First-principles data

| Formula | Symmetry | Method | Mean atomic volume [Å3/atom] | observed |
|---|---|---|---|---|
| MgCd2Se2S | Cmc2_1 | r2SCAN+rVV10 | 26.3 | - |
| Co5GaS8 | F-43m | r2SCAN | 15.4 | - |
| Ba2Cu2P2Te2O13 | C2/c | r2SCAN | 14.0 | volume 13.79 Å³/atom (293 K, diffraction) |
| Rb2MnP2S6 | P2_1/c | r2SCAN+rVV10 | 25.2 | volume 25.81 Å³/atom (293 K, diffraction) |
| Ba2NdBiO6 | C2/m | r2SCAN | 16.7 | - |
| barringerite (Fe2P) | - | r2SCAN | 10.9 | volume 11.46 Å³/atom (295 K, diffraction) |
| Th2B2C3 | Pnnm | r2SCAN | 13.7 | - |
| CrSbO5 | C2/c | r2SCAN+U | 13.8 | - |